Simulation summary

When OsAsS (P21/c) is measured, the optical gap is 1.3 eV (298 K, approximate, diffuse reflectance). With HSE06, we obtain for osarsite (OsAsS) [P2<sub>1</sub>/c, monoclinic] a calculated minimum direct band gap of 2.15 eV and a calculated band gap in the presence of spin-orbit coupling of 1.73 eV. With r2SCAN, we obtain for ordered Hg<sub>0.5</sub>Zn<sub>0.5</sub>GeAs<sub>2</sub> [I-4, tetragonal] a shear elastic modulus of 37 GPa and a Young's modulus of 92 GPa. Calculations on V<sub>54</sub>N [P4/mmm, tetragonal] (spin-unpolarized) with r2SCAN yield a mean atomic volume of 13 Å³ per atom. With r2SCAN, we obtain for YHf<sub>2</sub>N<sub>3</sub> [P6<sub>3</sub>/mmc, hexagonal] a shear elastic modulus of 150 GPa and a Young's modulus of 369 GPa. In experiments on Pb3O4 (P42/mbc), the volume is 18.20 Å³/atom (293 K, diffraction). Calculations on Pb<sub>3</sub>O<sub>4</sub> [P4<sub>2</sub>/mbc, tetragonal] with r2SCAN yield a mean atomic volume of 19 Å³ per atom. Calculations on the Zr<sub>2</sub>CuSb<sub>3</sub> (001) surface [P-4m2, tetragonal] with r2SCAN (remark: on (001), N next to Zr, H to Sb) yield a NH<sub>3</sub> dissociation barrier relative to the adsorbed molecule at the r2SCAN level of 1.74 eV, a r2SCAN E<sub>act</sub> for surface dissociation of NH<sub>3</sub> (gas-phase initial state) of 1.07 eV, a r2SCAN final-state (FS) energy of NH<sub>3</sub> split into neighbouring adsorbates of 0.53 eV and an energy of the NH<sub>3</sub> dissociation transition state with the r2SCAN functional of 1.068 eV. Calculations on Pr<sub>2</sub>NiZn [Amm2, orthorhombic] with r2SCAN yield a mass density of 6.88 g/cm3, an E<sub>hull</sub> (compound itself excluded from the hull) of 31 meV atom⁻¹ and a D(E<sub>F</sub>) of 0.87 per eV per atom. Calculations on Ag<sub>2</sub>SiS<sub>3</sub> [P2<sub>1</sub>/c, monoclinic] with G0W0 with spin-orbit coupling yield a calculated band gap of 2.6 eV.